Formula	Symmetry	System	experiment	Method	Remark	Result
intermetallic CrRu<sub>2</sub>	Pnma, No. 62	-	-	DFT (r2SCAN)	-	density of states within about 0.4 eV of the Fermi level 0.828 states/eV per atom
lanthanum tin iodide La<sub>5</sub>Sn<sub>3</sub>I	P6<sub>3</sub>/mcm, No. 193	Se substitutional on I, substituted fraction x = 1/4	-	hybrid DFT (HSE06)	-	density of states within about 0.4 eV of the Fermi level 0.655 states/eV per atom
α′-InAg<sub>3</sub>	-	-	-	optB88-vdW	-	density of states within about 0.4 eV of the Fermi level 0.332 states/eV per atom
ordered InAl<sub>2.5</sub>Ga<sub>0.5</sub>BP<sub>5</sub>	Cm, No. 8	-	-	PET-OMat-S (machine-learned potential)	-	shear modulus (Hill average) 42.67 GPa; Young's modulus (Hill average) 108.9 GPa; highest zone-centre vibration of the computed cell 697.5 cm⁻¹; energy of mixing from InGa3BP5 and InAl3BP5 in the R3m structure -0.363 meV/atom; Poisson's ratio (Hill average) 0.276; Vickers hardness (empirical estimate) 6.443 GPa
ordered SnS<sub>0.8</sub>Se<sub>1.2</sub>	P3m1, No. 156	In substitutional on Sn (site 4 of 5), substituted fraction x = 1/15	-	HSE06+D3(BJ)	doubtful: it includes the strain energy of another functional's geometry	substitution energy 0.75 eV
intermetallic FeCoPt<sub>4</sub>Ni<sub>3</sub>	Cm, No. 8	-	-	DFT-PBEsol	-	density of states within about 0.4 eV of the Fermi level 1.194 states/eV per atom; spin polarisation near the Fermi level -37.70 %; largest spin moment on one atom 2.960 μB; energy of mixing from Fe2Pt4Ni3 and Co2Pt4Ni3 in the C2/m structure -0.329 meV/atom
GdPt2Si2	P4/nmm	(100) surface, 6.3 Å film	-	DFT-PBEsol	-	magnetic moment 1.44 μB per atom
Ti2OsRu3Si2	Pn-3m	-	-	MS-PBEl	doubtful: the gap is so narrow that the bands may be inverted	hole mass (harmonic mean over directions) 0.238 m_e
magnesium vanadium oxide Mg<sub>3</sub>V<sub>2</sub>O<sub>8</sub>	Cmce, No. 64	Hf substitutional on vanadium, substituted fraction x = 1/4	undoped Mg3V2O8 (Cmce): optical gap = 3.85 eV (fundamental absorption boundary, optical absorption)	hybrid DFT (HSE06)	-	calculated widest gap near the Fermi level 3.581 eV; calculated gap between filled and empty levels 0.054 eV; net spin moment of the cell 1 μB; largest spin moment on one atom 0.383 μB
Ru3IrCu2Al6	P4mm	-	-	DFT-PBEsol	-	density of states within about 0.4 eV of the Fermi level 0.427 states/eV per atom
cesium nickel bromide Cs<sub>2</sub>NiBr<sub>5</sub>	I4mm, No. 107	(100) facet, 15.0 Å thick film	-	hybrid DFT (HSE06)	-	largest spin moment on one atom 1.156 μB
thortveitite-type Ca<sub>2</sub>As<sub>2</sub>O<sub>7</sub>	-	Sn substitutional on As, substituted fraction x = 1/6	-	r2SCAN+D3(BJ)	-	net spin moment of the cell 1 μB; largest spin moment on one atom 0.783 μB
(101)-oriented intermetallic Y<sub>2</sub>ScCu<sub>3</sub> surface	P4/mmm, No. 123	9.6 Å thick film	-	hybrid DFT (HSE06)	doubtful: it includes the strain energy of another functional's geometry	surface energy 1.48 J/m²
ordered CdSe<sub>0.6</sub>Te<sub>0.4</sub>	R3m, No. 160	-	CdSe0.6Te0.4 (hexagonal, P63mc): band gap = 1.55 eV (film, optical absorption)	hybrid DFT (HSE06)	-	calculated smallest direct gap 0.975 eV
YWO4	C2/c	-	-	HISS	-	density of states within about 0.4 eV of the Fermi level 0.190 states/eV per atom
(100)-oriented intermetallic Ni<sub>3</sub>Al surface	Pmmn, No. 59	8.1 Å thick film	-	WC	doubtful: it includes the strain energy of another functional's geometry	surface energy 2.13 J/m²